Simulation summary

We ran r2SCAN+rVV10 on NiK2Cl5 in I4mm and found that its V/N is 26.3 A^3/atom.
We ran r2SCAN meta-GGA on Ca3InGa in Cmcm and found that its V/N is 29.7 A^3/atom.
When Ga8Ag6Pd2Sr3Ba in Fmm2 is calculated with r2SCAN meta-GGA, the V/N is 21.8 A^3/atom.
Experimentally, GaS (P63/mmc) has a volume of 21.57 Å³/atom (diffraction). When GaS in Cm is calculated with r2SCAN+D3(BJ)-ATM, the V/N is 21.7 A^3/atom.
We ran MACE-MPA-0+D3(BJ) (machine-learned potential) on Ga5P2As2Sb in C2 and found that its V/N is 22.7 A^3/atom.
When Ag8Al3 in C2/m is calculated with MACE-MPA-0 (machine-learned potential), the V/N is 17.1 A^3/atom.
When Au3Ag in P-6m2 is calculated with r2SCAN meta-GGA, the V/N is 17.6 A^3/atom.
Experiment gives BaEu2NiO5 (Immm) a volume of 14.24 Å³/atom (diffraction). We ran DFT (PBEsol) on BaEu2NiO5 in Immm and found that its V/N is 13.6 A^3/atom.
When Pd3Te4 in R-3m is calculated with DFT (PBEsol), the V/N is 22.9 A^3/atom.
When La4Zn4SiGe3 in Imm2 is calculated with PET-OMAD-S (machine-learned potential), the V/N is 22.2 A^3/atom.
We ran SevenNet-0 (machine-learned potential) on Ti4Co3Ni in Amm2 and found that its V/N is 13.4 A^3/atom.
When PdRhY2 in I4/mmm is calculated with HSE06 hybrid DFT, the V/N is 20.7 A^3/atom.
We ran r2SCAN meta-GGA on MgGeP2 in Fdd2 and found that its V/N is 22.0 A^3/atom.
We ran SevenNet-0 (machine-learned potential) on Ru4TiTa3 in Im-3m and found that its V/N is 15.7 A^3/atom.
When Ni2Cu4Pd in P-1 is calculated with r2SCAN meta-GGA, the V/N is 11.7 A^3/atom.
We ran MACE-MPA-0 (machine-learned potential) on PtRb4AsP in C2/m and found that its V/N is 40.3 A^3/atom.